We ran r2SCAN meta-GGA on BaLa2Ru (Pmmn) (remark: the magnetic order is undecided) and found that its largest atomic moment is 0.12 μB, its magnetisation is 0.02 T and its size of the spin polarisation at Fermi level is 24 %.

We ran r2SCAN meta-GGA on Ti6Ga2C (P-3m1) and found that its calculated band gap is 0.00 eV.

We ran r2SCAN meta-GGA on the monoclinic NiTa$_{5}$ (11$\bar{2}$) surface (#12) (spin-paired calculation) and found that its work function is 4.59 eV.

We ran r²SCAN+rVV10 on tetragonal GaMnNi$_{2}$ (#139) and found that its calculated band gap is 0.00 eV. Experiment gives GaMnNi2 (phase not stated) a band gap of 0 eV (metallic, no gap).

We ran r2SCAN meta-GGA on pyrochlore-type TcPbO$_{3}$ (remark: the magnetic order is undecided) and found that its magnetic moment is 0.50 μB/atom.

We ran r²SCAN+D4 on trigonal Bi$_{2}$SbSe$_{3}$ (#164) and found that its density is 7.20 g/cm³, its energy above competing phases is 5 meV/atom and its states at Fermi level is 0.04 per eV per atom.

We ran r²SCAN+rVV10 on orthorhombic MgNa$_{2}$Br$_{2}$Cl$_{2}$ (#65) and found that its formation energy is -1.97 eV/atom.

When the (110) surface of AgCdGaTe3 (I-42d) (against: water) is calculated with band alignment (HSE06, as a correction to r²SCAN+rVV10), the margin for making hydrogen at pH 7 by HSE06 is -0.09 eV, the margin for making oxygen at pH 7 by HSE06 is 0.20 eV and the limiting margin for splitting neutral water by HSE06 at the most stable face is -0.09 eV.

We ran r2SCAN meta-GGA on orthorhombic Ga$_{3}$IrSr (#63) and found that its volume is 20.0 Å³/atom.

We ran HSE06 hybrid DFT on SnSe3 (P21/m) and found that its calculated least direct gap is 0.36 eV and its calculated band gap with spin-orbit coupling is 0.22 eV.

When SiSe (Pnma) is calculated with r²SCAN+rVV10, the shear modulus is 18 GPa and the Young's modulus is 42 GPa.

When tetragonal InIrLu$_{2}$ (#123) is calculated with r²SCAN+rVV10, the magnetic moment is 0.00 μB/atom.

When BaTeS3 (Pnma) is calculated with DD-r²SCANH with spin-orbit coupling, the calculated band gap is 3.04 eV.

When huntite-type YAB is calculated with HSE06 hybrid DFT, the calculated band gap is 7.37 eV. Measurements on YAl3(BO3)4 (R32) find an optical gap of 7.29 eV (vacuum-ultraviolet transmission cutoff).

We ran HSE06+D3 on trigonal Sn$_{2}$As$_{2}$Se$_{5}$ (#164) and found that its calculated least direct gap is 0.43 eV, its calculated band gap with spin-orbit coupling is 0.21 eV, its density is 6.21 g/cm³ and its energy above competing phases is 91 meV/atom.

We ran DFT (PBEsol) on the tetragonal Os$_{2}$Ta$_{2}$Tb (105) surface (#139) and found that its surface energy is 2.19 J/m2.